We ran PBEsol+DMFT on FePt2Pd6 in C2/m (+4.5% shear strain between [001] and [010]) and found that its largest screened d-shell local moment in the paramagnetic phase is 3.040 μ_B and its maximum equal-time d-shell moment is 3.141 μ_B. We ran PET-OMat-S (machine-learned potential) on cubic CdCu4In in F-43m and found that its shear modulus (VRH average) is 36.99 GPa, its Hill Young's modulus EH is 98.93 GPa, its stiffness matrix element C11 is 140.0 GPa, its stiffness matrix element C12 is 81.90 GPa, its stiffness matrix element C44 is 43.50 GPa and its Poisson's ratio νH in the Hill approximation is 0.337. We ran rev-vdW-DF2 on Ga4Ge4Te3S in Pm and found that its formation energy from the elements is -0.27 eV per atom. We ran MACE-MPA-0 (machine-learned potential) on cubic FeInRuTa in F-43m (fixed TaRuFeAl cell) and found that its B0 is 357 GPa. We ran rev-vdW-DF2 on Nb2Pt2Se5Te3 in P3m1 (on the lattice of Ti2Pt2Se5Te3) and found that its mean NN distance is 2.638 angstrom and its average distance from the Nb site to its 6 nearest neighbors is 2.707 angstrom. We ran r2SCAN on cubic CuInPdZr in F-43m and found that its density is 9.107 g/cc, its mean NN distance is 2.813 angstrom, its cell parameter a is 6.497 angstrom and its average distance from the Pd site to its 8 nearest neighbors is 2.813 angstrom. We ran PBEsol on tetragonal BGaN2 in P-4m2 and found that its stiffness matrix element C13 is 176.2 GPa, its stiffness matrix element C33 is 503.0 GPa, its stiffness matrix element C44 is 214.7 GPa, its Poisson's ratio νH in the Hill approximation is 0.223, its Vickers hardness predicted by an empirical model is 27.09 GPa and its longitudinal sound speed in the polycrystalline material is 9.666 km/s. When orthorhombic AlGaPSb in Pmc2_1 is calculated with PBEsol, the B0 is 66 GPa. When trigonal CrN4RuV2 in P3m1 (-3.6% strain along [1-100], no Poisson relaxation) is calculated with PBEsol, the average DOS within approximately ±0.2 eV of the Fermi level is 0.565 states/eV per atom, the ΔE vs. the undeformed cell is 22.54 meV/atom and the uniaxial stress (tension positive) is -24.21 GPa. We ran LDA on monoclinic C4H3P3 in Pc and found that its calculated energy gap is 1.88 eV. We ran PBEsol on tetragonal Co5Ta4V in P4/mmm (remark: doubtful) and found that its net magnetization is 0.00 μB/atom. When trigonal LaP2Pt2Sr in P-3m1 is calculated with rev-vdW-DF2, the calculated energy gap is 0.00 eV. When rhombohedral AsBrC in R3m is calculated with LDA (remark: without LO-TO splitting), the ω_max(Γ) is 1259 cm⁻¹. When wolframite-type MgO4W in P2/c is calculated with r2SCAN, the formation energy from the elements is -2.67 eV per atom. In the lab, it shows a formation enthalpy of -1518.3 kJ/mol (298 K, drop solution calorimetry). When tetragonal PSeU in P4/nmm is calculated with PBEsol+SOC (remark: doubtful), the average DOS within approximately ±0.2 eV of the Fermi level is 1.559 states/eV per atom, the maximum local spin moment is 1.456 μ_B and the max. abs. orbital moment on a single atom is 1.972 μ_B. Experimentally, it has an ordered moment of 1.4 μB (ZrSiS type, for U). When orthorhombic Hg2Mg2STe3 in Pmmm is calculated with optB88-vdW (remark: doubtful: it includes the strain energy of another functional's geometry), the formation energy from the elements is -0.52 eV per atom. We ran HSE06 on Ag5F4Cl in I4/m and found that its calculated energy gap is 1.50 eV. When tetragonal Rb in I4/mmm is calculated with vdW-DF, the average DOS within approximately ±0.2 eV of the Fermi level is 0.775 states/eV per atom, the mean Fermi velocity ⟨vF⟩ is 8.027 10⁵ m/s, the shear modulus (VRH average) is 1.89 GPa, the Hill Young's modulus EH is 5.17 GPa, the energy relative to bcc is 0.00 meV/atom and the Poisson's ratio νH in the Hill approximation is 0.370. When Rb (Im-3m) is measured, the Young's modulus is 2.4 GPa. When Rb (bcc, Im-3m) is measured, the shear modulus is 0.91 GPa (298 K, annealed) and the Poisson's ratio is 0.3. We ran r²SCAN+rVV10 on rhombohedral CoPtSi2W2 in R-3m and found that its volume per atom is 16.0 Å³/atom. We ran MACE-MPA-0 (machine-learned potential) on Ti3ZrRu4 in C2/m and found that its volume per atom is 15.4 Å³/atom. When tetragonal Al5CoNbRu5 in I-4m2 is calculated with HSE12s, the volume per atom is 13.2 Å³/atom. When Hg2SeTe in P-4m2 (P-4m2 order with 67% unlike pairs) is calculated with LDA, the calculated energy gap is 0.00 eV. When cubic Ir2Ta in Fd-3m is calculated with LDA, the average DOS within approximately ±0.2 eV of the Fermi level is 1.204 states/eV per atom. We ran LMBJ on beta-CCuNS in R3m (ε_biax = -3% in the (10-10) plane) and found that its calculated minimum vertical band gap is 3.209 eV. In the lab, CCuNS (rhombohedral beta-CCuNS, R3m) shows a smallest direct gap of 3.84 eV (film, UV-vis absorption).